SevenNet-l3i5 (machine-learned potential) run on NaCrN2 (I-42d), +0.8% biaxial strain parallel to (001) finished: volume = 14 Å³ per atom
LDA run on GdIrSi3 (I4mm) finished: density of states within about 0.2 eV of the Fermi level = 0.333 states/eV per atom, spin polarisation near the Fermi level = -19.36 %, largest spin moment on one atom = 6.843 μB
PBEsol run on GdYN2 (P-6m2) finished: lattice constant a = 4.013 Å, lattice constant c = 4.909 Å, density = 6.650 g/cm³, mean distance to the nearest neighbour = 2.317 Å, shortest distance from N to its first shell of neighbours = 2.317 Å, longest distance from N to its first shell of neighbours = 2.454 Å
r2SCAN run on ZrNbC2 (P4/mmm) finished: density of states within about 0.2 eV of the Fermi level = 0.298 states/eV per atom, mean Fermi velocity = 7.126 10⁵ m/s
PBEsol run on InS (Fm-3m) finished: volume = 22 Å³ per atom; vs experiment: InS (Pnnm): volume 23.29 Å³/atom (diffraction)
HSE06@PBE run on PbO, two-dimensional crystal, biaxial in-plane strain ε = +0.5% finished: ionization energy = 5.5 eV
PBE run on fluorite-type CoSi2 (Fm-3m), -0.8% biaxial strain parallel to (110) finished: density of states within about 0.2 eV of the Fermi level = 0.331 states/eV per atom, mean Fermi velocity = 7.604 10⁵ m/s
PET-OMAD-S (machine-learned potential) run on wurtzite ZnTe (P63mc) finished: volume = 28 Å³ per atom; vs experiment: volume 27.59 Å³/atom (diffraction)